DFT results

PBEsol predicts that BaCu4As2 (space group #65) (biaxial ε_∥ = -1.2%, (100) plane) has a DOS near E_F (about ±0.2 eV) of 0.374 states/eV per atom and a mean in-plane normal stress in the tension-positive convention of -1.832 GPa.
r2SCAN predicts that CaAg3Al2 (space group #65) has a DOS near E_F (about ±0.2 eV) of 0.321 states/eV per atom, a Drude ħω_p (rms average over x, y and z) of 5.518 eV and a bulk resistivity × MFP, directional mean of 14.34 10⁻¹⁶ Ω m².
HSE12+SOC predicts that Nb3TiC2N2 (space group #25) (constrained to the Nb3VC2N2 lattice) has a DOS near E_F (about ±0.2 eV) of 0.284 states/eV per atom.
r2SCAN+D3(BJ) predicts that ZrTe2 (space group R-3m) has a DOS near E_F (about ±0.2 eV) of 0.211 states/eV per atom and an average Fermi velocity of 4.295 10⁵ m/s.
HSE06 predicts that Sr2Cr3As2O2 (space group #119) (P = 12 GPa) has a DOS near E_F (about ±0.2 eV) of 0.171 states/eV per atom, a spin polarization around the Fermi energy of 2.74 % and a maximum local spin moment of 3.542 μB. As measured, Sr2Cr3As2O2 (I4/mmm) at ambient pressure has an ordered moment of 2.19 μB (for Cr, 4 K, neutron powder diffraction).
PBEsol predicts that CaGeN (space group #129) (under uniaxial strain of +2% in the [001] direction) has a DOS near E_F (about ±0.2 eV) of 0.174 states/eV per atom, an E_strain of 4.833 meV atom⁻¹ and a uniaxial stress (+ tensile, − compressive) of 4.795 GPa.
WC predicts that ScPdSn (space group #186) (remark: doubtful) has a DOS near E_F (about ±0.2 eV) of 0.814 states/eV per atom.
PBEsol predicts that Zr3RhAl3Sn2 (space group P-62m) has a DOS near E_F (about ±0.2 eV) of 0.858 states/eV per atom.
r2SCAN-L predicts that ZrAlC2 (space group #123) has a DOS near E_F (about ±0.2 eV) of 0.637 states/eV per atom and an average Fermi velocity of 4.314 10⁵ m/s.
HSE12 predicts that Sc2SnSe (space group #166) (constrained to the Sc2GeSe lattice) has a DOS near E_F (about ±0.2 eV) of 0.224 states/eV per atom and an average Fermi velocity of 6.474 10⁵ m/s.
HSE06 predicts that zinc silicon arsenide (space group #160) (P = 3 GPa) has a DOS near E_F (about ±0.2 eV) of 0.040 states/eV per atom.
LDA gives Sc2Cd (space group #194) a DOS near E_F (about ±0.2 eV) of 0.893 states/eV per atom.
MS2 gives Ti3Ru5 (space group #187) (constrained to the Mo3Ru5 lattice) a DOS near E_F (about ±0.2 eV) of 1.079 states/eV per atom.
rVV10 gives Si7C (space group #8) a DOS near E_F (about ±0.2 eV) of 0.083 states/eV per atom.
WC predicts that CaPt3B2 (space group #191) has a DOS near E_F (about ±0.2 eV) of 0.292 states/eV per atom.
optB88-vdW gives Cu4SSeTe2 (space group #156) (+3% biaxial strain in (10-10), no Poisson relaxation) a DOS near E_F (about ±0.2 eV) of 0.807 states/eV per atom.